* Nb₃CP [Cmcm]: r2SCAN, from the optical spectrum Drude plasma energy ħω_p 4.50 eV
* ilmenite-type zinc metagermanate, gap: HSE06, wavelength: 589, thickness: 500: r2SCAN with independent particles and HSE06's gap, at 589 nm sub-direct-gap refractive index n(589 nm) 1.94, optical birefringence at λ = 589 nm (provided ħω is below the direct bandgap) 0.023
* LiLaI₂ [P6̄m2]: r2SCAN meta-GGA crystallographic density Dx 5.51 g/cm^3, E_hull (compound itself excluded from the hull) 43 meV/atom, atomization energy per atom 3.29 eV per atom, Fermi-level density of states 0.23 per eV per atom
* Zr₃Cu₃Sb₄ [I4̄3d]: r2SCAN, from the Fermi surface average unscreened plasma frequency 2.16 eV
* ordered W₀.₅Mo₀.₅Te [P6̄]: r2SCAN+rVV10 formation enthalpy -0.14 eV per atom
* KAsF6 [R-3]: r2SCAN+rVV10 lowest zone-centre optical mode frequency 82 cm-1, frequency of the highest optical mode at the Γ point (LO–TO splitting included) 738 cm-1
* BaB₂S₄ [I422]: r2SCAN meta-GGA crystallographic density Dx 3.16 g/cm^3, E_hull (compound itself excluded from the hull) 31 meV/atom, atomization energy per atom 4.87 eV per atom
* SrAu₂ [Imma]: r2SCAN+rVV10 spectral width of the hyperbolic region 0.00 eV, chroma in the L*a*b* color space 7, lightness index L* 76, a* (+ red, − green) -7, b* color value (+ yellow, − blue) 1, lowest principal plasma energy 3.98 eV
* ordered SrSe₀.₅S₀.₅ [R3̄m]: HSE06 hybrid DFT formation enthalpy -2.29 eV per atom
* LaPdTl [P-62m]: isotropic Eliashberg theory in PBEsol superconducting critical temperature Tc from the isotropic Eliashberg equations 1.9 K
* Ba2LuSbO6 [Fm-3m]: r2SCAN, of the electrons alone, at long wavelengths n 2.010, refractive index anisotropy (Δn) 0.000
* Li2Ti4N5 [C2/m]: r2SCAN meta-GGA formation enthalpy -1.51 eV per atom
* Pb₃Sb₂Te₆ [P2/m]: HSE06 hybrid DFT calculated energy band gap 0.66 eV
* Be₂SiO₄ (beryllium silicate) [R3̄]: r2SCAN meta-GGA (remark: without LO-TO splitting) top zone-centre optical mode 1031 cm-1
* Gd₂SnS₄ [I4̄2d]: r2SCAN+rVV10 largest site-resolved magnetic moment 6.98 μ_B, magnetic polarization J 0.00 T, magnetic energy difference ΔE = E_other − EFM (lowest-energy other order) -3 meV per magnetic atom
* Cs₂TeS₂ [Cmc2₁]: HSE06 hybrid DFT calculated energy band gap 2.10 eV
* Mn3AgAu [I4mm]: r2SCAN meta-GGA formation enthalpy -0.17 eV per atom
* Li₃Zn [R3̄m]: r2SCAN, for the best-conducting or the mean polarisation energy of the first plasmon for the polarisation of highest conductivity or averaged over polarisations 2.89 eV
* WS2 [R-3m]: r2SCAN+D4 atomic volume 19.0 Å^3/atom [experiment: WS2 (R3m): volume 17.74 Å³/atom (diffraction)]
* KBa₄Nb₃S₁₂ [P1]: r2SCAN meta-GGA crystallographic density Dx 3.27 g/cm^3, E_hull (compound itself excluded from the hull) 14 meV/atom, atomization energy per atom 4.92 eV per atom
* Ru2AuAl3 [P4/mmm]: r2SCAN, for the best-conducting or the mean polarisation (remark: above a zero of ε1 at 1.77 eV that is too damped to count) energy of the first plasmon for the polarisation of highest conductivity or averaged over polarisations 22.13 eV
* α-BiB3O6 [C2]: r2SCAN+D3 net magnetic moment μ 0.00 μ_B/atom
* HfAg [P4/nmm]: r2SCAN meta-GGA atomic volume 19.7 Å^3/atom
* Cs₂ZnGeS₄ [C2]: a fit to the RPA's screening (on r2SCAN's bands) reciprocal screening length 1.21 Å⁻¹